DFT results

SnCdLi2Si2 (No. 160) (fixed Li2CdSnGe2 cell) was studied in DFT-PBEsol, where its theoretical VBM–CBM gap equals 0.00 eV. Within GW (G0W0@PBE), hexagonal La2O3 (P-3m1) (+2% biaxial strain in the (0001) plane) is found to have a theoretical VBM–CBM gap of 4.93 eV. When unstrained La2O3 (P-3m1) is measured, the band gap is 5.5 eV (optical edge).